| Formula | Symmetry | System | Functional | Remark | Result | lab value |
|---|---|---|---|---|---|---|
| chalcopyrite-type zinc tin phosphide | - | - | HSE06 hybrid DFT | - | calculated min. direct gap 1.682 eV | band gap 1.68 eV |
| Cd2Hg2ZnS5 | Cm | - | r2SCAN meta-GGA | - | m_h* (harmonic average over directions) 0.261 m₀ | - |
| trigonal B2Ga4As3Sb3 | P3m1 | - | DFT (PBEsol) | without LO-TO splitting | maximum zone-center phonon frequency (no LO-TO splitting) 566 cm⁻¹ | - |
| YLuVAsO8 | I-4m2 | - | DFT (PBEsol) | - | static dielectric constant ε_0 11.0 | - |
| tetragonal CaZr2Ru2 | I4/mmm | - | HSE06 hybrid DFT | without LO-TO splitting | maximum zone-center phonon frequency (no LO-TO splitting) 240 cm⁻¹ | - |
| K2SnBr4 | C2/m | - | optPBE-vdW | doubtful: it relaxed to a cell whose proportions differ from the given one's by over 8% | effective mass of electrons 0.63 m₀ | - |
| monoclinic VWGe2Si2 | C2/m | - | HISS | - | volume 13.5 Å3/atom | - |
| TaSb2 | P4/nmm | on the lattice of HfSb2 | TPSS | - | electronic density of states near the Fermi level (within about 0.2 eV) 0.550 states/eV per atom | - |
| antifluorite magnesium silicide | - | (111)-plane biaxial strain: -2% | sX-LDA | doubtful: the gap is so narrow that the bands may be crossed or inverted | calculated E_gap 0.13 eV | unstrained Mg2Si (antifluorite, Fm-3m): band gap 0.77 eV (0 K) |
| hexagonal Ta2Zr3VN6 | P-6m2 | - | PET-OMat-S (machine-learned potential) | - | volume 11.1 Å3/atom | - |
| monoclinic Ra4Sr2Se5S | C2/m | - | DFT (PBEsol) | - | avg. distance from S to its 6 NNs 3.230 angstrom; avg. distance from Se to its 6 NNs 3.282 angstrom | - |
| rhombohedral ordered K2S0.5Se0.5 | R-3m | - | DFT (PBEsol) | - | min. optical phonon freq. at Γ (imag. as negative) 60.31 cm⁻¹ | - |
| tetragonal Zr2Al3 | P4/m | - | HISS+SOC | - | volume 18.5 Å3/atom | - |
| Ta3Mg | P4/mmm | on the lattice of Ta3In | GAM | - | electronic density of states near the Fermi level (within about 0.2 eV) 0.789 states/eV per atom; mean carrier speed at the Fermi energy 3.560 10⁵ m/s | - |
| orthorhombic Sr2Ag2AsPO8 | Amm2 | +1% axial strain in the [010] direction | r2SCAN meta-GGA | - | min. optical phonon freq. at Γ (imag. as negative) 33.82 cm⁻¹; average electronic part of the relative permittivity 3.285; directionally averaged long-wavelength refractive index 1.813 | - |
| Co2HfSi2 | I4/mmm | - | DFT (PBEsol) | - | c-axis resistivity–mean free path product 8.097 10⁻¹⁶ Ω m² | - |